DFT results

Calculations on InTaO$_4$ (indium tantalate) in F$\bar{4}$3m, No. 216 with B3LYP yield a theoretical minimum direct band gap of 5.942 eV.
Calculations on AsSBr in P2$_1$/m, No. 11 with HSE06+D3 yield a theoretical minimum direct band gap of 1.956 eV.
With HSE06, we obtain for Be$_4$HgSTe$_4$ in R3m, No. 160 a theoretical minimum direct band gap of 1.165 eV and an orientationally averaged effective hole mass (harmonic average) of 0.358 m_0.
Calculations on Cd$_4$MgSe$_2$Te$_3$ in R3m, No. 160 (under an applied pressure of 4 GPa) with r2SCAN yield a theoretical minimum direct band gap of 0.949 eV.
Calculations on GaInSe$_2$I$_2$ in Cm, No. 8 with HSE06+D3(BJ) yield a theoretical minimum direct band gap of 1.998 eV, an orientationally averaged effective hole mass (harmonic average) of 0.490 m_0, a G$_H$ of 9.68 GPa, an aggregate Young's modulus Y (VRH) of 24.81 GPa and a ν$_{VRH}$ of 0.281.
With HSE06+D3(BJ), we obtain for SOF$_2$ (thionyl fluoride) in P1, No. 1 a theoretical minimum direct band gap of 7.205 eV.
Calculations on Cd3SnSe4 in I-42m with r2SCAN0 yield a theoretical minimum direct band gap of 2.920 eV.
Calculations on CaKSb in P4/nmm, No. 129 with r2SCAN0 yield a theoretical minimum direct band gap of 3.243 eV and a 50th-percentile optical transition energy of 5.077 eV.
With HSE06, we obtain for Ag2GaBO4 in I-4 (+1.5% biaxial strain in the (001) plane, other dimensions held) a theoretical minimum direct band gap of 2.409 eV, a strain energy per atom of 4.952 meV per atom and a mean in-plane stress σ$_∥$ (positive = tensile) of 4.510 GPa.
Calculations on CaAl2Te4 in Cccm with AM05 yield a theoretical minimum direct band gap of 1.589 eV.
Calculations on chalcopyrite silver gallium selenide in I$\bar{4}$2d, No. 122 (under uniaxial strain of +0.8% in the [110] direction) with GW (G₀W₀@HSE06) yield a theoretical minimum direct band gap of 1.688 eV. In the lab, unstrained AgGaSe2 (I-42d) shows a band gap of 1.83 eV.
Calculations on PbHgSe$_2$ in P$\bar{4}$m2, No. 115 (+1% biaxial strain parallel to (110)) with LDA (VWN) (remark: doubtful: the gap is so narrow that the bands may be crossed or inverted) yield a theoretical minimum direct band gap of 0.616 eV.
With LDA, we obtain for Rb$_4$SiCN$_4$ in C2/m, No. 12 a theoretical minimum direct band gap of 1.040 eV.
Calculations on monoclinic tungsten trioxide in P2$_1$/c, No. 14 (uniaxially strained by -3% along [100], zero transverse strain) with HSE06 yield a theoretical minimum direct band gap of 3.167 eV. As measured, unstrained WO3 (P21/c) has a smallest direct gap of 3.5 eV (direct optical gap, photoelectrochemical).
With PBEsol, we obtain for IrCdNaH$_6$ in F$\bar{4}$3m, No. 216 (using the NaMgIrH$_6$ cell parameters) a theoretical minimum direct band gap of 3.659 eV.
With MS1, we obtain for AuAg$_3$O$_2$ in R$\bar{3}$m, No. 166 a theoretical minimum direct band gap of 0.602 eV.
With DD-r2SCANH, we obtain for MgS$_2$ in Pnnm, No. 58 a theoretical minimum direct band gap of 3.581 eV.
With HISS+SOC, we obtain for hexagonal perovskite barium nickelate a theoretical minimum direct band gap of 3.995 eV.
With DD-r2SCANH, we obtain for MgCaS$_2$ in P4/mmm, No. 123 a theoretical minimum direct band gap of 4.128 eV.
With HSE06+D3, we obtain for Li2HfCl6 in R-3 (-2% uniaxial strain along [11-20]) a theoretical minimum direct band gap of 5.710 eV, a strain energy per atom of 1.373 meV per atom and a σ (uniaxial, tension positive) of -0.893 GPa.
With HSEsol, we obtain for Zn$_2$CdS$_2$Se in P3m1, No. 156 a theoretical minimum direct band gap of 2.150 eV.
Calculations on Ga$_2$Mg$_3$O$_6$ in R3m, No. 160 (using the Mg$_3$In$_2$O$_6$ cell parameters) with evGW0@r2SCAN yield a theoretical minimum direct band gap of 3.510 eV.
With HSE06, we obtain for Cu2O in Pn-3m (+1.5% shear strain between [110] and [001]) a theoretical minimum direct band gap of 1.945 eV, a strain energy per atom of 0.120 meV per atom and a τ$_{shear}$ of 0.191 GPa. In experiments on unstrained Cu2O (Pn-3m), the band gap is 2.1 eV (direct).
With PBEsol+D3(BJ), we obtain for AlGaAsSb in Pmc2$_1$, No. 26 a theoretical minimum direct band gap of 0.263 eV.
Calculations on Mg$_3$BeSeTe$_3$ in Cm, No. 8 with HSE06 yield a theoretical minimum direct band gap of 2.881 eV.
Calculations on Cd$_7$Se$_3$Te$_4$ in R3m, No. 160 with HISS yield a theoretical minimum direct band gap of 1.333 eV.
Calculations on MgSnF6 in Fm-3m with LC-ωPBE yield a theoretical minimum direct band gap of 13.48 eV.
Calculations on MgHg2ZnSe4 in R3m (on the lattice of MgHg2ZnS4) with r2SCAN yield a theoretical minimum direct band gap of 0.757 eV.
With HISS+SOC, we obtain for 2H-MoTe2 in P63/mmc (+3.6% shear strain between [11-20] and [0001]) a theoretical minimum direct band gap of 1.245 eV. Measurements on MoTe2 (P63/mmc) find a smallest direct gap of 1.06 eV (roughly, as the A exciton's energy, at an unstated temperature, by spectroscopic ellipsometry, on exfoliated multilayer flakes).
Calculations on CsIBr6 in R-3m with HSE06 yield a theoretical minimum direct band gap of 1.934 eV.
Calculations on Cs$_4$H$_4$TeS$_3$ in Cm, No. 8 (using the Rb$_4$H$_4$TeS$_3$ cell parameters) with PBEsol yield a theoretical minimum direct band gap of 1.511 eV.
With LDA, we obtain for Zn$_4$CaSe$_5$ in I$\bar{4}$m2, No. 119 a theoretical minimum direct band gap of 1.327 eV.